DFT results

antifluorite potassium selenide was studied in PBEsol0, where its computed direct band gap equals 4.032 eV.
Within DFT-HSE06, BiSbSe2Te (R3m) is found to have a computed direct band gap of 0.689 eV. As measured, BiSbSe2Te (tetradymite solid solution, R-3m) has a band gap of 0.3 eV (77 K, scanning tunneling spectroscopy).
Zn3SSe2 (Cmc21) ((100) in-plane biaxial strain of -3%) was studied in DFT-PBE, where its computed direct band gap equals 1.708 eV.
Within PBE0, Cu2InGaO4 (copper indium gallium oxide) (C2/m) (P = 7.5 GPa) is found to have a computed direct band gap of 3.139 eV.